Computed values

Compound, Space group, System, Functional, Remark, Result, measured
ordered Ge₀.₅Si₀.₅O₂, Cmmm, "Sb atom occupying a Si lattice site, doped with 12.5% antimony", PBE, -, lattice constant a 6.225 Å; lattice constant b 6.261 Å; lattice constant c 2.847 Å; mean distance from the doped site to its 6 nearest neighbours 2.040 Å; change in volume per atom 4.272 %, -
Ti₃TaSe₈, P-3m1, "neutral Ti-site vacancy (site 1 of 2), 36-atom supercell, referenced to the pure elements", PBE+D3(BJ), -, formation energy 5.75 eV, -
Ti₃ZrHf₂H₆, Pm, -, PBE, -, volume 11.4 Å³ per atom, -
AlSb, F-43m, "(110) surface, 6.5 Å film", RPBE, -, work function 4.85 eV, "work function = 4.86 eV (single crystal, (110) face, 300 K)"
FeNi, -, "slab model of the (110) surface, slab thickness ca. 9 Å, Miller indices {100} in the underlying cubic lattice, Mn substitution at the outermost Fe positions", PBEsol, -, density of states within about 0.2 eV of the Fermi level 0.896 states/eV per atom; spin polarisation near the Fermi level -35.06 %; largest spin moment on one atom 3.716 μB, -
C15b Laves phase SnCu₄Mg, -, "neutral H interstitial, 24-atom supercell, referenced to the pure elements", PET-OMat-S (machine-learned potential), -, formation energy 0.56 eV, -
Mn2AlSb, -, "(100) film, about 10 Å thick (on the ordered crystal's own axes), with As for the outermost Sb", PBE, -, density of states within about 0.2 eV of the Fermi level 0.654 states/eV per atom; spin polarisation near the Fermi level -30.69 %; largest spin moment on one atom 3.287 μB, -
Al₆MoTi, C2/m, "vanadium atom occupying a Mo lattice site, 1 out of 6", PBE, -, density of states within about 0.4 eV of the Fermi level 0.301 states/eV per atom, -
(11-20)-oriented ordered In₀.₅Ga₀.₅Sb₀.₅As₀.₅ surface, P3m1, 4.2 Å slab, LDA, -, electron affinity 4.07 eV, -
(100)-oriented IrHfSi₂ surface, Pmn2₁, 12.1 Å slab, PBE, -, surface energy 1.42 J/m², -
SnGe3N2Br2, -, sheet, SCAN, doubtful, electron affinity 4.64 eV, -
AlGa₂SbAs₂, Cm, -, PBEsol, -, formation energy -0.25 eV per atom, -
(10-10)-oriented hexagonal cadmium telluride surface, -, 12.1 Å slab, HSE06@PBE, -, calculated band gap 1.82 eV, "CdTe (P63mc): band gap = 1.47 eV (film, UV-Vis absorption)"
BiSbSTe₂, C2/m, "nanosheet, 1 layer thick", PBE+D3, -, formation energy -0.23 eV per atom, -
ordered SnS₀.₅Se₁.₅, P2₁/m, "nanosheet, 1 layer thick", r²SCAN+D3(BJ), -, formation energy -0.39 eV per atom, -
TiSe, Pnma, "(100) surface, 12.8 Å film", PBEsol, -, density of states within about 0.2 eV of the Fermi level 0.956 states/eV per atom, -
diamond-cubic germanium, -, -, LDA, -, shear modulus (Hill average) 55.31 GPa; Young's modulus (Hill average) 132.3 GPa; elastic constant C11 127.7 GPa; elastic constant C12 45.17 GPa; elastic constant C44 67.29 GPa; Poisson's ratio (Hill average) 0.197, "shear modulus = 53.82 GPa (cubic, 298 K), Young's modulus = 130 GPa, C11 = 129 GPa (cubic, single crystal, 298 K), C12 = 47.9 GPa (single crystal, 293 K, ultrasonic), C44 = 67.1 GPa (diamond structure), Poisson's ratio = 0.28"
CoZn, P-6m2, "(11-20) surface, 5.1 Å film", PET-OMat-S (machine-learned potential), -, surface energy 1.41 J/m², -
CrN (chromium nitride), I4/mmm, "neutral N-site vacancy, 32 atoms per supercell", PBEsol, -, density of states within about 0.4 eV of the Fermi level 0.735 states/eV per atom; spin polarisation near the Fermi level 2.46 %; net spin moment of the cell 2.003 μB; largest spin moment on one atom 2.180 μB, -
niccolite (nickel arsenide), -, "(11-20) face, 7.3 Å slab", LDA, -, work function 5.10 eV, -
Pt5CdAs, P4/mmm, "neutral Pt interstitial, 28-atom cell, from the pure elements", RPBE, doubtful: it includes the strain energy of another functional's geometry, formation energy 1.82 eV, -
Mo₂CSi, Pmn2₁, -, r²SCAN, -, volume 12.9 Å³ per atom, -
MgSc2Ga2, P4/mbm, "(100) surface, 10.9 Å film", MACE-MPA-0 (machine-learned potential), -, surface energy 1.44 J/m², -
TlNi₂S₂, I4/mmm, -, PBEsol, -, density of states within about 0.4 eV of the Fermi level 0.918 states/eV per atom, -